Simulation summary

[SevenNet-0 (machine-learned potential)] SiGe [R-3m]: average volume per atom = 21.9 A^3/atom
[MACE-MPA-0 (machine-learned potential)] CdMgSSe [#156]: bulk elastic modulus = 46 GPa
[PBEsol] CoNiAl5 [#8]: enthalpy of formation = -0.22 eV atom⁻¹
[HSEsol] LuNbO4 [P2/c]: calculated bandgap energy = 4.89 eV
[HSE06] Li8TiO6 [#148]: calculated Eg (direct) = 5.284 eV
[SevenNet-0 (machine-learned potential)] SnGe [#186]: elastic stiffness constant C44 = 11.43 GPa, Poisson's ratio (Hill) = 0.367, estimated Vickers hardness (empirical correlation) = 1.809 GPa, longitudinal wave speed cL in a polycrystal = 3.285 km s⁻¹, transverse elastic wave velocity in the polycrystal = 1.505 km s⁻¹, Debye temperature from elastic wave velocities = 162.4 K
[PBEsol] W3Pt [#221]: average volume per atom = 15.4 A^3/atom
[r²SCAN+rVV10] NbPtS4 [#10], under 2 GPa: calculated bandgap energy = 0.00 eV
[LDA] CaRe2PAs [#156], under 4 GPa: calculated bandgap energy = 0.00 eV
[rigid-ion Morse (force field)] MgZnO2 [Pmn21], -2.4% uniaxial strain along [001]: softest optical mode frequency at q = 0 (negative if unstable) = 68.56 cm-1
[LDA] Ta10Ge3Si3 [Fmm2], +0.8% uniaxial strain along [100]: calculated bandgap energy = 0.00 eV
[AM05] MgZnSSe [#156]: calculated Eg (direct) = 2.023 eV
[PBE] Cs4ZnCl6 [#229]: bulk elastic modulus = 10 GPa
[SCAN] GaY2BN4 [#156]: calculated bandgap energy = 1.04 eV
[MACE-MPA-0 (machine-learned potential)] B1 sodium iodide, uniaxial strain ε = -1.5% along [111]: ΔE vs. the undeformed cell = 0.426 meV/atom, longitudinal stress in uniaxial tension (+) or compression (−) = -0.256 GPa
[GW (G0W0 from LDA)] rock-salt silver chloride: calculated bandgap energy = 2.35 eV; vs experimental value: band gap 3.0 eV